{"formula": "trigonal Cu2InScO4", "sg": "P-3m1", "xc": "GGA-PBE", "remark": "doubtful", "static k value": 12}
{"formula": "tetragonal HfSnO4", "sg": "P-421m", "xc": "GGA-PBEsol", "static k value": 18}
{"formula": "rhombohedral MgInAlO4", "sg": "R3m", "xc": "GGA-PBE", "static k value": 9}
{"formula": "matlockite-type SrFBr", "case": "+5.4% shear strain between [001] and [110]", "xc": "GGA-PBEsol", "static k value": 9}
{"formula": "ScN", "sg": "P63mc", "case": "on the lattice of GaN", "xc": "GGA-PBE", "static k value": 11, "measured": "ScN (Fm-3m): static permittivity = 29.5 (film, spectroscopic ellipsometry)"}
{"formula": "wurtzite AlN", "sg": "P63mc", "xc": "GGA-PBEsol", "static k value": 9, "measured": "static permittivity = 8.5 (wurtzite, approximate)"}
{"formula": "β-gallium nitride", "case": "+3% biaxial strain in the (001) plane", "xc": "GGA-PBE", "remark": "doubtful", "static k value": 12, "measured": "unstrained GaN (zincblende, F-43m): static permittivity = 9.3"}
{"formula": "hexagonal silver chloride", "sg": "P63mc", "xc": "GGA-PBEsol", "remark": "doubtful", "static k value": 7, "measured": "AgCl (rock salt (B1), Fm-3m): static permittivity = 12.3 (at 1 MHz)"}
{"formula": "cubic lithium iodide", "sg": "Fm-3m", "case": "at 4 GPa", "xc": "GGA-PBE", "static k value": 11, "measured": "LiI (Fm-3m) at ambient pressure: static permittivity = 16.85"}
{"formula": "columbite-type tin dioxide", "case": "-1.5% uniaxial strain along [100]", "xc": "r²SCAN", "static k value": 12, "measured": "unstrained SnO2 (cassiterite, P42/mnm): static permittivity = 14 (natural mineral, dielectric-liquid separation method)"}
{"formula": "orthorhombic CsLiO", "sg": "Cmcm", "xc": "GGA-PBEsol", "static k value": 10}
{"formula": "orthorhombic SnSiO4", "sg": "Cmmm", "case": "+0.5% uniaxial strain along [100]", "xc": "GGA-PBE", "static k value": 14}